Formula  Symmetry  Case  experimental value  Functional  Remark  Result
ilmenite-type lithium niobate  R-3  barium replacing niobium, substituted fraction x = 1/8  undoped LiNbO3 (R3c): band gap 4.0 eV (approximate value)  HSE06 hybrid DFT  doubtful  theoretical widest gap near the Fermi level 2.693 eV
Ge1 Hf1 O8 Sn2  Cmmm  neutral tin vacancy, calculated in a cell of 24 atoms  -  HSE06 hybrid DFT  -  theoretical widest gap near the Fermi level 1.189 eV; theoretical gap between filled and empty levels 0.714 eV; net spin moment of the cell 4 μB; largest spin moment on one atom 0.956 μB
Ba5Ta4O15  P-3m1  P substituting for O (site 1 of 3), 1 in 15  undoped Ba5Ta4O15 (P-3m1): band gap 3.98 eV (powder, UV-vis diffuse reflectance)  HSE06 hybrid DFT  doubtful  theoretical widest gap near the Fermi level 1.038 eV; net spin moment of the cell 0.500 μB; largest spin moment on one atom 0.192 μB
Ga7 In1 S3 Se5  P1  tellurium replacing sulfur (site 3 of 3), substituted fraction x = 1/6  -  PBEsol+D3  -  theoretical widest gap near the Fermi level 0.942 eV; theoretical gap between filled and empty levels 0.942 eV
Rh2O3(II)-type aluminum oxide  -  selenium replacing aluminum, substituted fraction x = 1/16  undoped Al2O3 (α (sapphire), R-3c): band gap 8.8 eV  HISS  -  theoretical widest gap near the Fermi level 2.925 eV; theoretical gap between filled and empty levels 2.925 eV; net spin moment of the cell 1 μB; largest spin moment on one atom 0.310 μB
AgAlS2  P3m1  Ca substituting for Ag, 11.1% Ca  undoped AgAlS2 (I-42d): band gap 3.19 eV (single crystal, 300 K, thermoreflectance)  HSE06 hybrid DFT  -  theoretical widest gap near the Fermi level 2.243 eV; theoretical gap between filled and empty levels 0.000 eV
Cd4 S4 Se1 Zn1  Imm2  -  -  HSE06 hybrid DFT  -  theoretical widest gap near the Fermi level 1.979 eV; theoretical gap between filled and empty levels 1.979 eV
Mo3 S2 Se4  -  arsenic replacing sulfur (site 2 of 2) in a sheet, dopant: As, 25%  -  HSE06 hybrid DFT  -  theoretical widest gap near the Fermi level 1.696 eV; theoretical gap between filled and empty levels 0.000 eV
Na2BaMgP2O8  P-3  Sb substituting for P, 25% Sb  -  DD-RSH-CAM  -  theoretical widest gap near the Fermi level 7.769 eV; theoretical gap between filled and empty levels 7.769 eV
GeO  -  As substituting for O in a sheet, 6.25% As  -  WC  -  theoretical widest gap near the Fermi level 1.882 eV; theoretical gap between filled and empty levels 0.000 eV
sodium metathioborate  R-3c  antimony replacing sulfur (2-fold site), substituted fraction x = 1/24  -  r2SCAN meta-GGA  -  theoretical widest gap near the Fermi level 1.655 eV; theoretical gap between filled and empty levels 0.891 eV
As1 Ga3 P2  P3m1  neutral arsenic antisite on the gallium site (site 4 of 6), calculated in a cell of 48 atoms  -  DD-RSH-CAM  -  theoretical widest gap near the Fermi level 0.650 eV; theoretical gap between filled and empty levels 0.650 eV
Al1 In1 N2  Pmn21  neutral indium antisite on the aluminum site (site 2 of 2), calculated in a cell of 32 atoms  Al0.5In0.5N (alloy, wurtzite, P63mc): optical gap 2.56 eV (film, sputtered on sapphire, degenerate n-type 10^20-10^21 cm-3, Burstein-Moss shifted)  DD-RSH-CAM  -  theoretical widest gap near the Fermi level 2.576 eV; theoretical gap between filled and empty levels 2.576 eV
cubic double perovskite Ba2LuBiO6  -  -  -  DFT-LDA  -  theoretical widest gap near the Fermi level 1.849 eV; theoretical gap between filled and empty levels 1.849 eV
Ag2 Cd1 Se2 Si1 Te2  C2  copper replacing cadmium, substituted fraction x = 1/4  -  HSE06 hybrid DFT  -  theoretical widest gap near the Fermi level 1.210 eV; theoretical gap between filled and empty levels 0.000 eV
In3GaAs4  Amm2  -  In0.75Ga0.25As (alloy, F-43m): band gap 0.57 eV (12 K, band-to-band photoluminescence peak)  HSE06 hybrid DFT  -  theoretical widest gap near the Fermi level 0.485 eV; theoretical gap between filled and empty levels 0.485 eV
germanium phosphide  -  2D form  -  r2SCAN meta-GGA  -  theoretical widest gap near the Fermi level 1.676 eV; theoretical gap between filled and empty levels 1.676 eV
F1 H4 Mn1 O5 P1  P-1  neutral hydrogen vacancy (site 3 of 4), calculated in a cell of 24 atoms  -  N12-SX  doubtful  theoretical widest gap near the Fermi level 2.366 eV
CdI2-type silicon disulfide  P-3m1  vanadium replacing silicon, substituted fraction x = 1/9  -  r2SCAN meta-GGA  doubtful: the run may have ended in a false, metastable or unconverged electronic or spin state  theoretical widest gap near the Fermi level 0.342 eV; theoretical gap between filled and empty levels 0.000 eV
Al3 As4 Ga1  I-42m  silicon replacing aluminum (site 1 of 2), substituted fraction x = 1/15  undoped Ga0.25Al0.75As (alloy, F-43m): band gap 2.0 eV (300 K, indirect, Schottky barrier photoresponse)  r2SCAN meta-GGA  -  theoretical widest gap near the Fermi level 1.763 eV; theoretical gap between filled and empty levels 0.000 eV
calcium titanate-type magnesium aluminate  -  boron replacing aluminum, substituted fraction x = 1/12  -  DD-r2SCANH  -  theoretical widest gap near the Fermi level 8.690 eV; theoretical gap between filled and empty levels 8.690 eV
S6 Ti1 Zr2  P-3m1  nitrogen replacing sulfur (site 2 of 3), substituted fraction x = 1/24  -  DD-PBE0  -  theoretical widest gap near the Fermi level 0.397 eV; theoretical gap between filled and empty levels 0.000 eV
Ge2 Si5 Sn1  P-42m  neutral tin self-interstitial, calculated in a cell of 32 atoms  -  HSE06 hybrid DFT  -  theoretical widest gap near the Fermi level 0.547 eV; theoretical gap between filled and empty levels 0.000 eV
Ag1 F4 Na1 O4 V2  P2/c  -  -  PBE0  -  theoretical widest gap near the Fermi level 4.381 eV; theoretical gap between filled and empty levels 4.381 eV
Al1 As2 Ga4 P3  Cm  -  -  rev-vdW-DF2  -  theoretical widest gap near the Fermi level 1.363 eV; theoretical gap between filled and empty levels 1.363 eV
Fr2 Se2 Zn1  Ibam  -  -  HSE06 hybrid DFT  -  theoretical widest gap near the Fermi level 2.624 eV; theoretical gap between filled and empty levels 2.624 eV
Hg1 Mg2 S6 Zn3  Cm  -  -  DFT-LDA  -  theoretical widest gap near the Fermi level 1.472 eV; theoretical gap between filled and empty levels 1.472 eV
Al1 Cu2 Ga1 Te4  I-4  indium replacing gallium, substituted fraction x = 1/4  Al1 Cu2 Ga1 Te4 (alloy, I-42d): band gap 1.65 eV (film, optical absorption)  DD-RSH-CAM  -  theoretical widest gap near the Fermi level 1.726 eV; theoretical gap between filled and empty levels 1.726 eV
RaCdSbF  P4/nmm  neutral F vacancy, 32-atom cell  -  HSE06 hybrid DFT  -  theoretical widest gap near the Fermi level 0.383 eV; theoretical gap between filled and empty levels 0.000 eV
3R beta-CuCNS  R3m  -  band gap 3.6 eV (beta, hexagonal (rhombohedral), powder, UV-visible absorption)  AK13  -  theoretical widest gap near the Fermi level 2.642 eV; theoretical gap between filled and empty levels 2.642 eV
Mg3Pb3P2TeO14  P321  Sb substituting for P, 1 in 4  undoped Mg3Pb3P2TeO14 (trigonal, P321): band gap 4.96 eV  HSE06 hybrid DFT  -  theoretical widest gap near the Fermi level 4.240 eV; theoretical gap between filled and empty levels 4.240 eV
Sr4IrO6  R-3c  Br substituting for O, 1 in 24  -  MS1  -  theoretical widest gap near the Fermi level 1.766 eV; theoretical gap between filled and empty levels 0.084 eV